We ran DFT (PBEsol) on Li2Sr2PBi (#187) and found that its volume per atom is 25.2 Å^3/atom.

When Ca2AuAl7 intermetallic (#99) is calculated with r2SCAN+SOC, the density of states within about 0.2 eV of the Fermi energy is 0.223 states/eV per atom.

When RbBeBr2Cl (#36) is calculated with GW (G₀W₀@HSE06), the calculated band gap Eg is 7.39 eV.

When hcp Al (ε_[0001] = +1.6%, uniaxial) is calculated with DFT-LDA (remark: doubtful), the elastic strain energy is 1.605 meV atom⁻¹.

We ran DFT-LDA on Cu3Au-type TiIr3 (under 20 GPa pressure) and found that its density of states within about 0.2 eV of the Fermi energy is 0.599 states/eV per atom and its Fermi-surface average of vF is 5.411 10⁵ m/s.

We ran WC on chalcopyrite CuAlS2 and found that its volume per atom is 18.2 Å^3/atom. In the lab, CuAlS2 (I-42d) shows a volume of 18.57 Å³/atom (diffraction).

We ran HSE06 hybrid DFT on Ta2NbIn intermetallic (#123) and found that its calculated band gap Eg is 0.00 eV.

When Li2MgHgF6 (R3) is calculated with DFT (PBEsol), the volume per atom is 11.2 Å^3/atom.

When BiSCl (#156) is calculated with AFQMC, the atomisation energy per atom is 3.041 eV per atom.

We ran r2SCAN meta-GGA on the indium gold antimonide InAuSb2 (#65) (remark: without LO-TO splitting) and found that its maximum zone-center phonon frequency (no LO-TO splitting) is 144 1/cm.

When Fr2LuInI6 (Fm-3m) is calculated with HSE06 hybrid DFT, the calculated band gap Eg is 3.30 eV.

When the strontium copper telluride SrCu2Te2 (#139) (ε_[100] = +2.4%, uniaxial) is calculated with DFT (PBEsol) (remark: without LO-TO splitting), the maximum zone-center phonon frequency (no LO-TO splitting) is 143 1/cm.

We ran DFT-LDA on the copper indium aluminum selenide Cu2InAlSe4 (#82) and found that its volume per atom is 22.2 Å^3/atom.

When YV2Ga2 intermetallic (#139) is calculated with r2SCAN meta-GGA, the lowest zone-centre optic mode frequency (negative when imaginary) is 141.0 1/cm.

We ran EAM (force field) on Ta8Al (I4/mmm) (-0.5% biaxial strain in the (001) plane) and found that its elastic strain energy is 0.560 meV atom⁻¹ and its average in-plane stress (σxx + σyy)/2 (tensile > 0) is -0.987 GPa.

When ScNb3Zr2 intermetallic (#189) is calculated with r2SCAN meta-GGA (remark: without LO-TO splitting), the maximum zone-center phonon frequency (no LO-TO splitting) is 243 1/cm.

We ran SCAN+rVV10 on W2PtPd3 intermetallic (#25) and found that its density of states within about 0.2 eV of the Fermi energy is 0.515 states/eV per atom.

When the hafnium tungsten titanium nitride HfWTiN3 (#164) (with the lattice vectors of HfZrTiN3) is calculated with r2SCAN meta-GGA, the average nearest-neighbor distance ⟨dNN⟩ is 2.219 Å and the average nearest-neighbor distance at the 6-coordinate W site is 2.230 Å.

We ran r2SCAN meta-GGA on Zr2VAl3 intermetallic (#166) (ε_[0001] = -2.4%, uniaxial) and found that its density of states within about 0.2 eV of the Fermi energy is 0.752 states/eV per atom, its spin polarization ratio near the Fermi energy is -6.64 %, its max. atomic spin moment ms is 1.149 μ_B, its elastic strain energy is 6.659 meV atom⁻¹ and its axial stress under uniaxial loading (tensile positive) is -5.056 GPa.

We ran r2SCAN+rVV10 on TaMoNiPt intermetallic (#47) and found that its density of states within about 0.2 eV of the Fermi energy is 0.695 states/eV per atom and its Fermi-surface average of vF is 3.892 10⁵ m/s.

We ran r2SCAN meta-GGA on the francium tin chloride Fr2SnCl4 (#139) and found that its heat of formation is -1.78 eV per atom.

We ran r2SCAN meta-GGA on Sc3Rh3FeCo2Cd3 (Imm2) (remark: doubtful: it relaxed to a cell whose proportions differ from the given one's by over 8%) and found that its volume per atom is 16.1 Å^3/atom.

When Ti2Ru intermetallic (#164) is calculated with DFT (PBEsol), the net magnetization is 0.25 Bohr magnetons per atom.

When the magnesium zinc oxide Mg3Zn2O5 (#166) ((0001) plane strained biaxially by +1.6%, remaining dimensions unchanged) is calculated with GAM, the elastic strain energy is 4.963 meV atom⁻¹ and the average in-plane stress (σxx + σyy)/2 (tensile > 0) is 5.496 GPa.

When AlGa3N2P2 (P3m1) is calculated with DFT (PBEsol), the bulk modulus is 111 GPa.

When GeHf3C3Sn (Amm2) is calculated with PET-OMat-S (machine-learned potential), the heat of formation is 0.22 eV per atom.

We ran DFT (PBEsol) on ZnCN2 (#119) and found that its Debye temperature from elastic constants is 344.6 K.

We ran HSE06 hybrid DFT on the indium gallium aluminum antimonide In3GaAlSb5 (#8) and found that its calculated direct gap Eg,dir is 0.657 eV and its harmonic mean of the directional hole effective masses is 0.093 m0.

We ran MACE-MPA-0 (machine-learned potential) on K2TeSe3 (#9) (remark: without LO-TO splitting) and found that its maximum zone-center phonon frequency (no LO-TO splitting) is 209 1/cm.

When Cs2TeO4 (#121) is calculated with r2SCAN meta-GGA, the electron effective mass is 0.76 m0.

We ran DFT (PBEsol) on the strontium magnesium telluride Sr2MgTe3 (#164) and found that its bulk modulus is 40 GPa.

We ran HSE06 hybrid DFT on As3AlN3P (#156) and found that its volume per atom is 18.7 Å^3/atom.